Calculated properties

Q: What does r2SCAN give for cubic SrTiO3 in Pm-3m?
A: The average volume per atom is 12.0 Å3/atom.
As measured, it has a volume of 11.91 Å³/atom (diffraction).

Task: estimate the MACE-MPA-0 (machine-learned potential) result for Pd<sub>2</sub>NiPtGe<sub>4</sub> in No. 6 (1:1 superlattice).
Answer: average volume per atom 15.9 Å3/atom